hcp Re [P63/mmc], -1.2% biaxial strain in the (0001) plane; GGA-PBEsol (remark: without LO-TO splitting); highest-frequency Γ mode without LO–TO splitting 123 cm⁻¹
TaP [I41md]; GGA-PBEsol (remark: without LO-TO splitting); highest-frequency Γ mode without LO–TO splitting 409 cm⁻¹ [observed: highest zone-centre phonon 410.9 cm⁻¹ (non-centrosymmetric body-centred tetragonal (NbAs type), single crystal, 300 K, polarized micro-Raman)]
BaCu2S2 [I4/mmm], -1.5% biaxial strain in the (001) plane; GGA-PBEsol (remark: without LO-TO splitting); highest-frequency Γ mode without LO–TO splitting 308 cm⁻¹
MgZnO2 [R-3m], +0.75% biaxial strain in the (11-20) plane; GGA-PBEsol (remark: without LO-TO splitting); highest-frequency Γ mode without LO–TO splitting 528 cm⁻¹